| compound | symmetry | functional | volume [Å³/atom] | experimental value |
|---|---|---|---|---|
| Ga2Se2Te | R3m | LDA | 22 | Ga2Se2Te (I41md): volume = 28.26 Å³/atom (diffraction) |